Simulation summary

Task: estimate the r2SCAN result for La₂N₃Sc (C2/m, #12).
Answer: volume 16.3 Å³/atom

Task: estimate the r2SCAN+U result for GeMnO₄ (Pmn2₁, #31).
Answer: volume 9.3 Å³/atom

Task: estimate the r2SCAN result for ordered Hf₀.₅Zr₀.₅Co₂Si (P1̄, #2).
Answer: volume 13.5 Å³/atom

Q: What does r2SCAN give for MoOS₃Sr₂ (P1, #1)?
A: The volume is 21.5 Å³/atom.

Task: estimate the r2SCAN+U result for Ni₂O₇P₂ (P3̄1m, #162).
Answer: volume 11.7 Å³/atom
In the lab, Ni2O7P2 (P21/c) shows a volume of 10.71 Å³/atom (diffraction).

Q: What does r2SCAN give for AgF₆NaSi (P3̄1c, #163)?
A: The volume is 13.2 Å³/atom.

Task: estimate the r2SCAN+U result for Ba₈Mn₃O₂₄Ta₄ (P3̄m1, #164).
Answer: volume 13.5 Å³/atom

Task: estimate the r2SCAN result for CaGdTiNbO6 (Cc).
Answer: volume 12.0 Å³/atom